Calculated properties

Within DFT (PBEsol), ZrGe3O8 (C222) (-1% biaxial strain in the (100) plane) is found to have a CBM effective mass of 0.40 m₀.
NbHfO4 (P-4m2) ([001] axis strained by +2%, remaining dimensions unchanged) was studied in DFT (PBE), where its theoretical energy gap equals 0.00 eV.
Zr2Si3C5 (R3m) was studied in DFT (PBEsol), where its volume equals 12.6 Å³/atom.
Within MACE-MPA-0 (machine-learned potential), MgCdZnO3 (P3m1) is found to have an elastic tensor component C44 of 20.13 GPa, an isotropic Poisson ratio (VRH) of 0.379, a longitudinal acoustic velocity (polycrystalline average) of 5.292 km/s, a polycrystalline shear wave velocity of 2.334 km/s and a Debye temperature from elastic constants of 327.3 K.
Within SevenNet-l3i5 (machine-learned potential), GeHf2O6 (C2) ((100) in-plane biaxial strain of +2.4%) is found to have a strain energy of 2.706 meV/atom and an average in-plane stress (tensile positive) of 0.904 GPa.
Ir2Co3Si10 (R-3m) ((010) in-plane biaxial strain of -0.8%) was studied in DFT (r2SCAN), where its DOS near EF (about ±0.4 eV) equals 0.302 states/eV per atom, its strain energy equals 1.743 meV/atom and its average in-plane stress (tensile positive) equals -2.508 GPa.
Within MACE-MPA-0 (machine-learned potential), AlZnScC2 (P-4m2) (pressurized to 12 GPa) is found to have a frequency of the lowest Γ-point optical mode (negative values denote imaginary frequencies) of 136.4 cm-1.
Within EAM (force field), D022 titanium trialuminide (I4/mmm) (remark: doubtful: it relaxed to a cell whose proportions differ from the given one's by over 8%) is found to have a volume of 17.1 Å³/atom.
Within PBE+D3(BJ), Ga3AlB4N4P4 (P-6m2) (fixed AlGa3B4N4As4 cell) is found to have a mean distance to the closest neighbouring atom of 1.888 Å and an avg. NN distance at the P site (3 neighbors) of 1.895 Å.
AlGaSb2 (P-4m2) was studied in DFT (PBE), where its Voigt–Reuss–Hill shear modulus equals 29.04 GPa, its polycrystalline Young's modulus (Hill) equals 72.31 GPa, its elastic tensor component C11 equals 91.05 GPa, its elastic tensor component C12 equals 17.42 GPa and its elastic tensor component C13 equals 33.43 GPa.
wurtzite cadmium telluride (P63mc) (uniaxial strain ∥ [1-100]: +1.5%) was studied in Stillinger-Weber (force field), where its strain energy equals 0.966 meV/atom and its uniaxial stress σ (positive in tension) equals 0.600 GPa.
beta-Zr2N2S (shear strain of +1.5% between the [1-100] and [11-20] directions) was studied in DFT (LDA), where its frequency of the lowest Γ-point optical mode (negative values denote imaginary frequencies) equals 75.01 cm-1, its orientationally averaged electronic relative permittivity εr,∞ equals 9.818 and its n_avg (long-wavelength limit, mean over directions) equals 3.133.
AlNiCo (F-43m) was studied in SevenNet-0 (machine-learned potential), where its Voigt–Reuss–Hill shear modulus equals 33.73 GPa, its polycrystalline Young's modulus (Hill) equals 93.89 GPa, its elastic tensor component C11 equals 183.0 GPa, its elastic tensor component C12 equals 125.2 GPa, its elastic tensor component C44 equals 37.42 GPa and its isotropic Poisson ratio (VRH) equals 0.392.
Cu2AlGaO4 (P-3m1) was studied in DFT (PBE), where its elastic tensor component C33 equals 482.6 GPa, its elastic tensor component C44 equals 34.38 GPa, its isotropic Poisson ratio (VRH) equals 0.316, its longitudinal acoustic velocity (polycrystalline average) equals 6.771 km/s, its polycrystalline shear wave velocity equals 3.512 km/s and its Debye temperature from elastic constants equals 529.5 K.
corundum-type Ti2O3 (R-3c) (+2% biaxial strain in the (10-10) plane) was studied in GFN1-xTB (tight binding), where its volume equals 9.7 Å³/atom. Experiment gives unstrained Ti2O3 (R-3c) a volume of 10.53 Å³/atom (diffraction).
Al4Ga2PAs5 (P3m1) (shear strain of +1.2% between the [0001] and [1-100] directions) was studied in HSE06@PBE, where its theoretical energy gap equals 1.80 eV.
LiBe2Ge2 (P4/nmm) was studied in DFT (r2SCAN) (remark: doubtful), where its DOS near EF (about ±0.2 eV) equals 0.203 states/eV per atom.
Within PET-OMAD-S (machine-learned potential), W2Si3C5 (I-4m2) ((001) in-plane biaxial strain of -1%) is found to have a volume of 11.2 Å³/atom.
19H-silicon carbide (P3m1) ((0001) biaxial strain, ε∥ = +2.4%, ε⊥ = 0) was studied in HSE06@PBE, where its theoretical energy gap equals 2.77 eV. In experiments on unstrained SiC (hexagonal, P63mc), the band gap is 2.99 eV (indirect).
A sheet of AlS was studied in HSE06@PBE, where its theoretical minimum direct energy gap equals 3.538 eV.
Within DFT (PBE), lithium gallium sulfide (LiGaS2) (P-3m1) ((0001) in-plane biaxial strain of -3%) is found to have a volume of 16.0 Å³/atom. As measured, unstrained LiGaS2 (Pna21) has a volume of 19.90 Å³/atom (diffraction).
Within PET-OMAD-S+D3(BJ) (machine-learned potential), CdSc2S4 (I-4) is found to have a Voigt–Reuss–Hill shear modulus of 8.12 GPa, a polycrystalline Young's modulus (Hill) of 22.15 GPa, an elastic tensor component C11 of 34.02 GPa, an elastic tensor component C12 of 22.79 GPa, an elastic tensor component C13 of 24.52 GPa and an elastic tensor component C33 of 33.10 GPa.
Within PET-MAD-S 1.6 (machine-learned potential), ZrVMoSi6 (P2) (+0.8% biaxial strain in the (001) plane) is found to have a strain energy of 2.086 meV/atom and an average in-plane stress (tensile positive) of 2.977 GPa.
Within PET-MAD-S 1.6 (machine-learned potential), W3VGe2Si6 (Cm) is found to have an E_form of -0.22 eV per atom.